ordered MoS1.5Se0.5 (P2_1/m, No. 11), 2D sheet, 1 layer / LAK / calculated band gap: 1.87 eV [experiment: MoS1.5Se0.5 (alloy, P63/mmc): optical gap 1.79 eV (1 layer, photoluminescence)]
V2RuFe(110) slab (P4/mmm, No. 123), 6.2 Å film / DFT-PBE (remark: doubtful) / calculated band gap: 0.00 eV
MgZnO2 (P4/mmm) / GW (G0W0 from PBE) / calculated band gap: 3.48 eV [experiment: Mg0.5Zn0.5O (alloy): band gap 4.5 eV (film)]
Ge5C (P3m1, No. 156) / rSCAN / calculated band gap: 0.00 eV